Simulation summary

Q: What does rev-vdW-DF2 give for antifluorite Na₂Te (+0.8% strain applied along the [110] axis)?
A: The strain-induced change in total energy is 0.088 meV atom⁻¹ and the uniaxial tensile stress (negative in compression) is 0.243 GPa.

Q: What does PET-OMAD-S (machine-learned potential) give for quartz (SiO₂) in P3₁21 (under 8 GPa)?
A: The V/N is 11 A^3/atom.
Experiment gives SiO2 (P3221) at ambient pressure a volume of 13.03 Å³/atom (diffraction).